fluorite EuF2 was studied in SevenNet-l3i5 (machine-learned potential), where its V/N equals 17 Å³/atom. Experiment gives EuF2 (Fm-3m) a volume of 16.23 Å³/atom (diffraction). Within PET-OMAD-S (machine-learned potential), a Ga-for-Sn substitution (GaSn) in La2SnS5 in Pbam (1 in every 4 substituted) (remark: doubtful: it relaxed to a cell whose proportions differ from the given one's by over 8%) is found to have an energy of substitution of 0.2 eV. Within DFT-PBEsol, the (110) surface of B2 MgAu in Pm-3m (20.8 Å film) is found to have a calculated E_g of 0.0 eV. Within DFT-PBE, a Mn-for-Mo substitution (MnMo) in NbMoN2 in P-3m1 (1 in every 8 substituted) (remark: doubtful: it includes the strain energy of another functional's geometry) is found to have an energy of substitution of -1.0 eV. Within MACE-MPA-0 (machine-learned potential), the (110) surface of CdO in F-43m (10.7 Å film) is found to have a surface energy of 0.7 J m-2. When CdO (Fm-3m) is measured, the mean surface energy is 0.5 J/m² (rough surface enthalpy from heat of dissolution of powder, heat of solution calorimetry). A (110) film of WGeSi (about 9 Å thick, with C for the outermost Ge) was studied in DFT-PBE, where its work function equals 4.4 eV. The (11-20) surface plane of InAl2P2As in P3m1 (8.0 Å slab) was studied in DFT (r2SCAN), where its CBM depth below vacuum equals 4.1 eV. WMoS4 in P-6m2 was studied in hybrid DFT (HSE06), where its calculated largest gap near E_F equals 1.522 eV and its calculated ε(lowest unoccupied) − ε(highest occupied) equals 1.522 eV. Experiment gives WMoS4 (alloy, P63/mmc) a band gap of 1.4 eV (photoluminescence at ambient conditions). A neutral Te-on-Se antisite defect (TeSe) in Ga4Te3Se in P3m1 (pure-element reservoirs, 32-atom supercell) was studied in MACE-MPA-0+D3(BJ) (machine-learned potential), where its E_form equals 0.4 eV. A B-for-C substitution (BC) (site 2 of 2) in Si2CGe in R3m (1 in every 8 substituted) was studied in DFT (LDA), where its electronic density of states near the Fermi level (within about 0.4 eV) equals 0.175 states/eV per atom. Within DFT-PBE, the (0001) surface plane of K2O in P-3 (18.1 Å slab) is found to have an average nearest-neighbour interatomic distance of 2.623 angstrom, an extent of the slab's atomic coordinates along the surface normal of 16.28 angstrom and a shortest nearest-neighbor distance of 2.560 angstrom. Within DFT-PBE, the (0001) surface plane of D019 Mg3Sn (12.8 Å slab) is found to have an electronic density of states near the Fermi level (within about 0.2 eV) of 0.406 states/eV per atom. The (11-20) surface plane of Ca2Y2CAs2 in P-6m2 (4.2 Å slab) was studied in DFT (LDA), where its calculated E_g equals 0.2 eV. A two-dimensional crystal of BiSbS2I2 in Pmc21 (1L nanosheet) was studied in PBE+D3(BJ), where its IP equals 6.2 eV. Within DFT (r2SCAN), the (1 0 0) surface plane of YTaO4 in P21 (5.1 Å slab) is found to have a CBM depth below vacuum of 3.5 eV. Within PET-MAD-S 1.6 (machine-learned potential), HfTiCSi in Pmc21 is found to have a lowest zone-centre optic mode frequency (negative when imaginary) of 129.0 cm⁻¹. Within DFT (r2SCAN), rock-salt SnSe in Fm-3m is found to have a V/N of 27 Å³/atom. Experimentally, it has a volume of 27.27 Å³/atom (diffraction). Within DFT-PBEsol, the (1 0 1) surface plane of tetragonal Pt2Si (9.8 Å slab) is found to have an average nearest-neighbour interatomic distance of 2.394 angstrom, an extent of the slab's atomic coordinates along the surface normal of 7.683 angstrom and a shortest nearest-neighbor distance of 2.357 angstrom. A neutral C vacancy in ZrNbC2 in R-3m (28-atom cell, from the pure elements) was studied in PET-MAD-S 1.6 (machine-learned potential), where its E_form equals 0.8 eV. Within r2SCAN+D3(BJ)-ATM, Ti3VSi2C2 in P3m1 is found to have an electronic density of states near the Fermi level (within about 0.4 eV) of 0.450 states/eV per atom. Within PET-OMat-S (machine-learned potential), La2Al3Ru in R-3m is found to have a speed of sound (shear waves, polycrystal) of 2.381 km s⁻¹ and an elastic Debye temperature θ_D of 287.2 K. The (001) surface of PdAs2 in Pa-3 (12.0 Å film) was studied in DFT-PBEsol, where its work function equals 5.0 eV. Within DFT (LDA), the (0001) surface of 4H-Ge in P63/mmc (13.4 Å film, hydrogen-capped) is found to have a CBM depth below vacuum of 3.4 eV. Within DFT-PBEsol, RuNbO4 in Cmmm is found to have an electronic density of states near the Fermi level (within about 0.4 eV) of 0.652 states/eV per atom.